{"compound": "HgCd2MgTe4", "space_group": "Cm, monoclinic", "method": "MACE-MPA-0+D3(BJ) (machine-learned potential)", "atomic volume [Å³/atom]": 34.7}
{"compound": "monoclinic hafnium oxide", "space_group": "P2_1/c, monoclinic", "system": "-3% (100) biaxial strain", "method": "PET-OMat-S (machine-learned potential)", "atomic volume [Å³/atom]": 11.2, "experimental value": "unstrained HfO2 (P21/c): volume = 11.53 Å³/atom (diffraction)"}
{"compound": "Al2BiLaO6", "space_group": "R3, rhombohedral", "method": "DFT (PBE)", "atomic volume [Å³/atom]": 11.3}
{"compound": "cubic cadmium selenide", "space_group": "F-43m, cubic", "method": "DFT (PBE)", "atomic volume [Å³/atom]": 29.8, "experimental value": "CdSe (P63mc): volume = 28.05 Å³/atom (diffraction)"}